Simulation summary

Sn2Cu5S7 in C2, monoclinic, +2.4% (100) biaxial strain; HSEsol; density of states within about 0.4 eV of the Fermi level 0.302 states/eV per atom
YC in Fm-3m; optB88-vdW; density of states within about 0.2 eV of the Fermi level 0.832 states/eV per atom; mean Fermi velocity 5.333 10⁵ m/s; energy relative to the Cmcm structure -113.5 meV/atom
Zr3CuAs in Cmcm; PBEsol; density of states within about 0.2 eV of the Fermi level 0.851 states/eV per atom; shear modulus (Hill average) 37.50 GPa; Young's modulus (Hill average) 101.5 GPa; Poisson's ratio (Hill average) 0.353; longitudinal speed of sound in a polycrystal 4.876 km/s; transverse speed of sound in a polycrystal 2.326 km/s
Mn2SnPb3 in Fmm2, orthorhombic, +2.4% biaxial strain in (001), no Poisson relaxation; r2SCAN; density of states within about 0.2 eV of the Fermi level 0.631 states/eV per atom; spin polarisation near the Fermi level -37.13 %; largest spin moment on one atom 3.860 μB
La4Ag5Au in Amm2; PBEsol; density of states within about 0.2 eV of the Fermi level 0.850 states/eV per atom; shear modulus (Hill average) 17.56 GPa; Young's modulus (Hill average) 47.79 GPa; Poisson's ratio (Hill average) 0.361; longitudinal speed of sound in a polycrystal 3.059 km/s; transverse speed of sound in a polycrystal 1.427 km/s
PtCu2 in P-3m1; r2SCAN; volume 13.0 Å³ per atom
Ba5Cd in C2/m, monoclinic; PET-OMat-S (machine-learned potential); volume 55.3 Å³ per atom
CsRbLi2SnO4 in P-1; r2SCAN; mean electron effective mass 0.46 electron masses
Mn4Ni3Al in Immm, orthorhombic; PBEsol (remark: doubtful); calculated band gap 0.00 eV
ordered Al0.75In0.25SF in P3m1, trigonal; SevenNet-0+D3(BJ) (machine-learned potential); volume 21.0 Å³ per atom
CuGaCl4 in I-4, tetragonal; evGW0@r2SCAN; calculated smallest direct gap 4.248 eV
TiInBr6 in R-3; optB88-vdW; density of states within about 0.2 eV of the Fermi level 0.346 states/eV per atom
Ge3TeS3Se2 in P3m1; MVS; density of states within about 0.2 eV of the Fermi level 0.273 states/eV per atom
Mn7InN2 in P4/mmm, tetragonal; MACE-MPA-0 (machine-learned potential); volume 11.4 Å³ per atom
PuO in R-3m, rhombohedral; MACE-MPA-0 (machine-learned potential) (remark: doubtful); volume 15.3 Å³ per atom
plutonium in Fddd, orthorhombic, +3.6% (010) biaxial strain; MACE-MPA-0 (machine-learned potential) (remark: without LO-TO splitting); highest zone-center phonon frequency 149 cm⁻¹
NaGaTe2 in R-3m, rhombohedral; LDA; volume 25.9 Å³ per atom
B19 MoRh; r2SCAN; density of states within about 0.2 eV of the Fermi level 0.772 states/eV per atom; mean Fermi velocity 5.235 10⁵ m/s
cubic barium metaplumbate in Pm-3m, cubic; HISS; volume 15.2 Å³ per atom [experiment: BaPbO3 (C2/m): volume 15.47 Å³/atom (diffraction)]
Li2CrI4 in C2/m, monoclinic; r2SCAN; net magnetic moment 0.00 μB per atom
GaPbIO6 in P312, trigonal; QSGW; calculated band gap 4.74 eV
15R-silicon carbide in R3m, rhombohedral; M05; calculated band gap 3.63 eV [experiment: band gap 2.9 eV (15R, 300 K)]
silver tantalate in Pm-3m, cubic; PBEsol; volume 12.3 Å³ per atom [experiment: AgTaO3 (R3c): volume 12.10 Å³/atom (diffraction)]
InSeS in P21/c, monoclinic; HSE06; volume 26.6 Å³ per atom